[MACE-MPA-0 (machine-learned potential)] ordered Hf0.5Zr0.5N (P3m1): volume per atom = 12.0 Å³ per atom
[DFT-r2SCAN] γ-MoC (P-6m2), -0.5% uniaxial strain along [0001]: volume per atom = 10.3 Å³ per atom
[PET-OMat-S (machine-learned potential)] Ti8CN7 (Cmmm), biaxially strained by +2% in the (001) plane: volume per atom = 10.0 Å³ per atom
[vdW-DF-C09] Ga2Cu2S3Se (C2): volume per atom = 19.5 Å³ per atom
[DFT (LDA)] ScInGa2O6 (R3): volume per atom = 10.6 Å³ per atom
[DFT-PBEsol] Pb5SeTe4 (I4/mmm): volume per atom = 32.4 Å³ per atom
[DFT-PBEsol] CuCsO (I4/mmm): volume per atom = 23.5 Å³ per atom; vs experiment: CuCsO (Ama2): volume 25.60 Å³/atom (diffraction)
[DFT-PBEsol] Cs6OCl4 (R-3c), -1.6% [11-20] uniaxial strain: volume per atom = 37.1 Å³ per atom; vs experiment: unstrained Cs6OCl4 (R-3c): volume 38.18 Å³/atom (diffraction)
[DFT (LDA)] 4H-SiC (P63mc), starting from P63mc structure 2: volume per atom = 10.1 Å³ per atom; vs experiment: SiC (R3m): volume 10.33 Å³/atom (diffraction)
[DFT-r2SCAN] ordered K0.4Na0.6I (I4/mmm): volume per atom = 38.4 Å³ per atom
[PET-OMat-S (machine-learned potential)] Ni2Co2Si7Ge (Fmm2): volume per atom = 13.3 Å³ per atom
[DFT-PBE] GeSi3O8 (C2/m): volume per atom = 8.5 Å³ per atom
[PET-OMAD-S (machine-learned potential)] TiN, -0.75% [110] uniaxial strain: volume per atom = 9.2 Å³ per atom; vs experiment: unstrained TiN (Fm-3m): volume 9.51 Å³/atom (diffraction)
[DFT (LDA)] ordered Sn0.25Ge0.625Si0.125 (I-42m), biaxially strained by -1% in the (001) plane: volume per atom = 23.8 Å³ per atom
[DFT-PBE] Nb6SiC2N3 (Amm2), +1.6% uniaxial strain along [001]: volume per atom = 12.3 Å³ per atom
[PBE+D3(BJ)] TaWSe4 (C2/m), +2% uniaxial strain along [001]: volume per atom = 20.8 Å³ per atom
[DFT-PBE] LiHS (Pcca): volume per atom = 16.0 Å³ per atom; vs experiment: LiHS (Ama2): volume 15.90 Å³/atom (diffraction)
[DFT-PBEsol] IrZrSi (Pnma): volume per atom = 15.8 Å³ per atom
[DFT-r2SCAN] Sr3Nb2S7 (C2/m), at 1 GPa: volume per atom = 23.4 Å³ per atom
[SevenNet-0 (machine-learned potential)] NbTaZr2N4 (Pmm2): volume per atom = 11.5 Å³ per atom
[PET-OMat-S (machine-learned potential)] PbAgN (P63mc): volume per atom = 18.5 Å³ per atom
[DFT-r2SCAN] Rh3LuC (Pm-3m): volume per atom = 14.1 Å³ per atom
[PET-MAD-S 1.6 (machine-learned potential)] Sr2ZrNbO6 (P4/mmm), at 6 GPa: volume per atom = 13.3 Å³ per atom
[DFT-PBEsol] TaNb2WC4 (Pmm2), +4.5% biaxial strain in the (001) plane: volume per atom = 11.7 Å³ per atom
[MACE-MPA-0 (machine-learned potential)] GeBiSbSe4 (I-4m2): volume per atom = 27.6 Å³ per atom
[DFT-PBEsol] rock-salt BP: volume per atom = 9.9 Å³ per atom; vs experiment: BP (F-43m): volume 11.77 Å³/atom (diffraction)
[DFT-r2SCAN] 4H-ZnS (P63mc): volume per atom = 19.6 Å³ per atom; vs experiment: volume 19.81 Å³/atom (4-layer polytype, diffraction)
[PW91] GaAs: volume per atom = 23.7 Å³ per atom; vs experiment: volume 22.59 Å³/atom (diffraction)
[vdW-DF-C09] WSSe (R3m): volume per atom = 18.7 Å³ per atom
[PET-OMat-S+D3(BJ) (machine-learned potential)] GaScYN3 (Imm2): volume per atom = 11.9 Å³ per atom
[SevenNet-l3i5 (machine-learned potential)] ZnIn2PbO6 (P-6m2): volume per atom = 13.6 Å³ per atom
[GFN1-xTB (tight binding)] cubic InN, +1% [111] uniaxial strain: volume per atom = 17.5 Å³ per atom; vs experiment: unstrained InN (P63mc): volume 15.39 Å³/atom (diffraction)